Measurements on SrSe (Fm-3m) find a = 6.246 Å (rock salt). Within PBE, rocksalt strontium monoselenide (space group Fm-3m) is found to have a unit cell dimension a of 6.302 Å. Within RPBE, Ta2Mn3O8 (space group I41/a) is found to have a Mn spin moment of 4.14 Bohr magnetons. Experimentally, KTaO3 (Pm-3m) has a highest zone-centre phonon of 838 cm⁻¹ (cubic perovskite, 295 K, infrared reflectance). Within HSE06+D3, cubic perovskite potassium tantalum oxide (remark: without LO-TO splitting) is found to have a highest phonon wavenumber at q = 0 (without LO–TO splitting) of 553 1/cm. In experiments on In2Na2GeS6 (Cc), the band gap is 3.17 eV (powder, 298 K, UV-vis diffuse reflectance). In2Na2GeS6 (space group Cc) (using the r2SCAN-rVV10 relaxed structure) was studied in HSE06 with spin-orbit coupling, where its computed Eg^dir equals 3.38 eV. Experimentally, Sc2Cu2Sr3O5S2 (I4/mmm) has a band gap of 3.1 eV. Sc2Cu2Sr3O5S2 (space group I4/mmm) was studied in HSE06, where its computed Eg^dir equals 3.05 eV. Within evGW0, marcasite-type ruthenium diphosphide (space group Pnnm) (with r2SCAN cell and atomic positions) is found to have a computed Eg^dir of 1.41 eV. Experiment gives B4C (R-3m) a shear modulus of 190 GPa (300 K), a Young's modulus of 445 GPa (298 K, average of two sources) and a Poisson's ratio of 0.164 (polycrystal, from ultrasonic wave speeds). Within LAK, tetraboron carbide (space group Cm) is found to have a modulus of elasticity in shear (isotropic) of 221 GPa, an isotropic Young's modulus of 508 GPa and an isotropic transverse contraction ratio of 0.151. Experimentally, ZrGeTe4 (Cmc21) has a volume of 29.04 Å³/atom (150 K, diffraction). Within HSE06, ZrGeTe4 (space group Cmc21) is found to have a mean atomic volume of 32 A^3/atom. Experimentally, CsSbSe2 (P21/c) has a volume of 35.65 Å³/atom (diffraction). Within RPBE, CsSbSe2 (space group P21/c) is found to have a mean atomic volume of 44 A^3/atom. Within r²SCAN, potassium metasilicate (space group P21/c) is found to have a unit cell dimension a of 6.264 Å, a lattice constant b of 12.772 Å, a lattice parameter c of 15.737 Å and an interaxial angle β of 107.32 degrees. rhombohedral bismuth iron oxide was studied in r²SCAN+rVV10, corrected for spin-orbit coupling, where its ΔEf equals -1.4 eV/atom. When Cu3BiS3 (P212121) is measured, the volume is 19.26 Å³/atom (diffraction). Cu3BiS3 (space group P212121) was studied in PBE+D3 (remark: it relaxed far from the starting structure), where its mean atomic volume equals 18 A^3/atom. Experiment gives K2Ti6O13 (C2/m) a band gap of 3.5 eV (powder). Within PBE0, jeppeite (potassium hexatitanate) (with r2SCAN cell and atomic positions) is found to have a computed Eg^dir of 5.32 eV. Within HSE06+D3, gamma-TiAl (space group P4/mmm) is found to have a mean atomic volume of 15 A^3/atom. In the lab, Ga2S3 (Cc) shows a volume of 21.34 Å³/atom (294 K, diffraction). Within rev-vdW-DF2, monoclinic Ga2S3 (space group Cc) is found to have a mean atomic volume of 22 A^3/atom. NaCl-type uranium(III) nitride was studied in PBEsol, where its magnetic moment equals 0.6 Bohr magnetons per atom.